Calculated properties

hybrid DFT (HSE06) run on MgLiN (F-43m, No. 216) finished: calculated least direct gap = 3.65 eV; vs expt.: MgLiN (alloy, Fm-3m): band gap 3.3 eV
hybrid DFT (HSE06) run on RbTe4 (P2_1/c, No. 14) finished: calculated least direct gap = 0.80 eV, calculated band gap with spin-orbit coupling = 0.65 eV
hybrid DFT (HSE06) run on AgInSiS4 (I-4) finished: calculated least direct gap = 3.25 eV
hybrid DFT (HSE06) run on ZnH4P2O4 (Pmma, No. 51) finished: calculated least direct gap = 6.01 eV
hybrid DFT (HSE06) run on LaOF (P-43m, No. 215) finished: calculated least direct gap = 6.49 eV
hybrid DFT (HSE06) run on Sc2O2Se (P6_3/mmc, No. 194) finished: calculated least direct gap = 2.81 eV
hybrid DFT (HSE06) run on Ta2Ba3S8 (P2/m, No. 10) finished: calculated least direct gap = 1.56 eV
hybrid DFT (HSE06) run on CdGeO3 (R-3c, No. 167) finished: calculated least direct gap = 2.93 eV
hybrid DFT (HSE06) run on CaLiSb (Pnma, No. 62) finished: calculated least direct gap = 1.22 eV
hybrid DFT (HSE06) run on CdRb6O4 (P6_3mc, No. 186) finished: calculated least direct gap = 2.76 eV
PBE0 run on Li2Si3B2O10 (P3121) finished: calculated least direct gap = 8.34 eV, density = 2.60 g/cm³
DFT (r2SCAN) run on CrInCu2S4 (Pm, No. 6) finished: calculated least direct gap = 0.78 eV
r2SCAN+rVV10 run on BeKF3 (Cmc2_1, No. 36) finished: calculated least direct gap = 7.81 eV
hybrid DFT (HSE06) run on NiHfS2 (P63mc) finished: calculated least direct gap = 1.20 eV
hybrid DFT (HSE06) run on PbGeTeO6 (P312, No. 149) finished: calculated least direct gap = 4.02 eV, calculated band gap with spin-orbit coupling = 3.52 eV, density = 6.76 g/cm³, energy above competing phases = -61 meV/atom
hybrid DFT (HSE06) run on BiKOF2 (P4/nmm, No. 129) finished: calculated least direct gap = 5.04 eV
hybrid DFT (HSE06) run on KBeVO4 (I-4) finished: calculated least direct gap = 5.14 eV
hybrid DFT (HSE06) run on GaLuF6 (R-3, No. 148) finished: calculated least direct gap = 9.08 eV
DFT (r2SCAN) run on Be2CaP2 (P-3m1, No. 164) finished: calculated least direct gap = 1.74 eV
hybrid DFT (HSE06) run on WCaO4 (I4_1/a, No. 88) finished: calculated least direct gap = 5.71 eV
hybrid DFT (HSE06) run on LuSF (R-3m, No. 166) finished: calculated least direct gap = 4.46 eV
DFT (r2SCAN) run on ZrInCl4F (C2/m, No. 12) finished: calculated least direct gap = 2.87 eV
hybrid DFT (HSE06) run on HgBa2Br6 (Fm-3m, No. 225) finished: calculated least direct gap = 2.71 eV
hybrid DFT (HSE06) run on ReHgO4 (P-1, No. 2) finished: calculated least direct gap = 3.65 eV
DFT (r2SCAN) run on HoBO3 (C2/c) (remark: 4f levels left out) finished: calculated least direct gap = 6.19 eV
hybrid DFT (HSE06) run on NaCs2PO4 (P2_1/m, No. 11) finished: calculated least direct gap = 6.22 eV
DFT (r2SCAN) run on Li2NaPH2 (Pmc2_1, No. 26) finished: calculated least direct gap = 2.99 eV
r2SCAN+D4 run on H2AsIO4 (P2/c) finished: calculated least direct gap = 1.55 eV
hybrid DFT (HSE06) run on Cr2S3 (R-3c, No. 167) finished: calculated least direct gap = 1.60 eV; vs expt.: Cr2S3 (R-3): band gap 0.98 eV (powder, UV-Vis absorption)
hybrid DFT (HSE06) run on Ba2Ti2SiO8 (Cm) finished: calculated least direct gap = 5.64 eV
hybrid DFT (HSE06) run on BeH2 (I-42d, No. 122) finished: calculated least direct gap = 7.09 eV
hybrid DFT (HSE06) run on Na2ZnSiTe4 (C2) finished: calculated least direct gap = 2.49 eV